DFT results

When Pd$_2$Sb$_2$S$_5$ (P$\bar{3}$m1, No. 164) is calculated with r²SCAN, the average volume per atom is 21 Å³ per atom.
We ran r²SCAN on ScFeCoSn (F$\bar{4}$3m, No. 216) and found that its average volume per atom is 15 Å³ per atom.
We ran r²SCAN on Nb4W5Sn (R-3m) (no spin) and found that its average volume per atom is 17 Å³ per atom.
We ran r²SCAN+rVV10 on TlCuThTeSe$_2$ (Cmcm, No. 63) and found that its average volume per atom is 29 Å³ per atom.
We ran r²SCAN on AuBO3 (C2/m) and found that its average volume per atom is 13 Å³ per atom.
We ran r²SCAN on NbBeB (Immm) and found that its average volume per atom is 10 Å³ per atom.
We ran r²SCAN on Pt3CuAs8 (R-3) and found that its average volume per atom is 18 Å³ per atom.
When PtCuBe2 (I4/mmm) is calculated with GGA-PBEsol, the average volume per atom is 10 Å³ per atom.
We ran r²SCAN+rVV10 on CH$_3$NH$_3$SnBr$_3$ (Pm, No. 6) and found that its average volume per atom is 17 Å³ per atom.
When MoO$_3$·2H$_2$O (P2$_1$, No. 4) is calculated with r²SCAN+rVV10, the average volume per atom is 11 Å³ per atom.
We ran GGA-PBE on K$_3$I$_2$ (P$\bar{3}$m1, No. 164) and found that its average volume per atom is 54 Å³ per atom.
We ran r²SCAN on B$_3$AsSe$_6$ (P31m, No. 157) and found that its average volume per atom is 22 Å³ per atom.
We ran r²SCAN on BeNH (beryllium imide) (P4/nmm, No. 129) and found that its average volume per atom is 7 Å³ per atom.
We ran r²SCAN on NaCaBN2 (I4mm) and found that its average volume per atom is 13 Å³ per atom.
We ran r²SCAN+rVV10 on La$_3$Y (Pm$\bar{3}$m, No. 221) and found that its average volume per atom is 35 Å³ per atom.
When SrZnN (P4/nmm, No. 129) is calculated with rev-vdW-DF2, the average volume per atom is 18 Å³ per atom.
We ran r²SCAN on NaScRhH$_6$ (F$\bar{4}$3m, No. 216) and found that its average volume per atom is 9 Å³ per atom.
We ran r²SCAN on CuCd (Pm$\bar{3}$m, No. 221) and found that its average volume per atom is 16 Å³ per atom.
We ran r²SCAN on SrCaSi (Pnma) and found that its average volume per atom is 30 Å³ per atom. In experiments on SrCaSi (Pnma), the volume is 30.63 Å³/atom (diffraction).
When monoclinic CeCl2F6 (Cm, No. 8) is calculated with r²SCAN, the average volume per atom is 17 Å³ per atom.
We ran r²SCAN+rVV10 on In$_2$IBr (Fm$\bar{3}$m, No. 225) and found that its average volume per atom is 33 Å³ per atom.
When ThCoC$_2$ (Amm2, No. 38) is calculated with r²SCAN, the average volume per atom is 13 Å³ per atom.
When InRhF$_6$ (R$\bar{3}$, No. 148) is calculated with r²SCAN+rVV10, the average volume per atom is 13 Å³ per atom.
When CsLaAg$_2$Hg$_2$ (P$\bar{3}$m1, No. 164) is calculated with r²SCAN, the average volume per atom is 32 Å³ per atom.
When NaScS$_2$ (R3m, No. 160) is calculated with r²SCAN+rVV10, the average volume per atom is 20 Å³ per atom.
When HfGeTe$_4$ (Cmc2$_1$, No. 36) is calculated with r²SCAN+rVV10, the average volume per atom is 30 Å³ per atom. Experiment gives it a volume of 29.03 Å³/atom (290 K, diffraction).
We ran r²SCAN on Li$_6$SnSi$_2$O$_9$ (Cmc2$_1$, No. 36) and found that its average volume per atom is 10 Å³ per atom.
We ran r²SCAN on cubic Ti$_3$Sb and found that its average volume per atom is 18 Å³ per atom. When it is measured, the volume is 17.76 Å³/atom (diffraction).
We ran r²SCAN on NaH (sodium hydride) (Fm$\bar{3}$m, No. 225) and found that its average volume per atom is 14 Å³ per atom. Experimentally, it has a volume of 14.53 Å³/atom (diffraction).
When LaThBe$_4$B$_4$ (P4/mmm, No. 123) is calculated with r²SCAN, the average volume per atom is 12 Å³ per atom.
We ran r²SCAN on CuAl (P2$_1$3, No. 198) and found that its average volume per atom is 13 Å³ per atom. Measurements on CuAl (C2/m) find a volume of 14.03 Å³/atom (diffraction).
When SrAcAlGeO$_6$ (F$\bar{4}$3m, No. 216) is calculated with HSE, the average volume per atom is 11 Å³ per atom.